{"compound": "MgTi3Ir4", "space_group": "R-3m", "method": "r2SCAN", "volume [A^3/atom]": 15}
{"compound": "AlBiS", "space_group": "Cmc21", "system": "biaxial ε_∥ = -1%, (001) plane", "method": "vdW-DF", "volume [A^3/atom]": 29}
{"compound": "wurtzite manganese(II) sulfide", "system": "pressurized to 1 GPa", "experimental value": "MnS (F-43m) at ambient pressure: volume = 21.95 Å³/atom (diffraction)", "method": "PET-OMat-S (machine-learned potential)", "remark": "not the ground state", "volume [A^3/atom]": 22}
{"compound": "TiGeSe", "space_group": "P4/nmm", "system": "-0.5% [100] uniaxial strain", "method": "CHGNet 0.3.0 (machine-learned potential)", "volume [A^3/atom]": 17}
{"compound": "Zr2NiPd", "space_group": "Pmc21", "method": "MACE-MPA-0 (machine-learned potential)", "volume [A^3/atom]": 18}
{"compound": "Li2GeO3", "space_group": "Imm2", "experimental value": "Li2GeO3 (Cmc21): volume = 10.66 Å³/atom (diffraction)", "method": "r2SCAN", "volume [A^3/atom]": 10}
{"compound": "chalcopyrite-type CuPN2", "system": "biaxial ε_∥ = -1.2%, (001) plane", "method": "r2SCAN", "volume [A^3/atom]": 9}
{"compound": "C4H5N3O5", "space_group": "P-1", "system": "at 2 GPa", "experimental value": "C4H5N3O5 (P-1) at ambient pressure: volume = 9.84 Å³/atom (170 K, diffraction)", "method": "rVV10", "volume [A^3/atom]": 9}
{"compound": "Sr2Pt6Sn", "space_group": "C2/m", "method": "PBEsol", "volume [A^3/atom]": 20}
{"compound": "MgZrCo2", "space_group": "Fm-3m", "system": "biaxial ε_∥ = +1.5%, (110) plane", "method": "EAM (force field)", "volume [A^3/atom]": 16}
{"compound": "TaCu", "space_group": "Pm-3m", "method": "PBEsol", "volume [A^3/atom]": 15}
{"compound": "Ti2Pt3S3Se7", "space_group": "P3m1", "method": "rev-vdW-DF2", "volume [A^3/atom]": 21}
{"compound": "C24H18N6", "space_group": "P-1", "system": "at 1.5 GPa", "experimental value": "C24H18N6 (P-1) at ambient pressure: volume = 10.20 Å³/atom (298 K, diffraction)", "method": "rVV10", "remark": "doubtful: the cell isn't fully relaxed", "volume [A^3/atom]": 9}
{"compound": "BeZn4Se2Te3", "space_group": "R3m", "method": "r2SCAN", "volume [A^3/atom]": 25}
{"compound": "Ba3Sc2HfO9", "space_group": "P-3m1", "system": "+0.5% biaxial strain in the (0001) plane", "method": "SevenNet-0 (machine-learned potential)", "volume [A^3/atom]": 15}
{"compound": "Cd4SnS5", "space_group": "R-3m", "method": "PET-OMat-S (machine-learned potential)", "volume [A^3/atom]": 22}
{"compound": "Fe2BiSbO8", "space_group": "Immm", "method": "HSE06", "volume [A^3/atom]": 11}
{"compound": "V2ZrPd4Ge2Si2", "space_group": "Immm", "method": "HSE06", "remark": "doubtful", "volume [A^3/atom]": 16}
{"compound": "TaPtS4", "space_group": "P2/m", "method": "rVV10", "volume [A^3/atom]": 20}
{"compound": "In3Ga2BSb6", "space_group": "P3m1", "system": "+2% biaxial strain in the (11-20) plane", "method": "PET-OMat-S (machine-learned potential)", "volume [A^3/atom]": 32}
{"compound": "Mn3Co4Ga", "space_group": "P4/mmm", "method": "MACE-MPA-0 (machine-learned potential)", "volume [A^3/atom]": 12}
{"compound": "InGaAl4Sb4P2", "space_group": "Cm", "method": "LDA", "volume [A^3/atom]": 26}
{"compound": "VMoCl6", "space_group": "R-3", "method": "r2SCAN", "volume [A^3/atom]": 22}
{"compound": "Co6Mg3Al2Si", "space_group": "Immm", "system": "pressurized to 3 GPa", "method": "PBEsol", "volume [A^3/atom]": 12}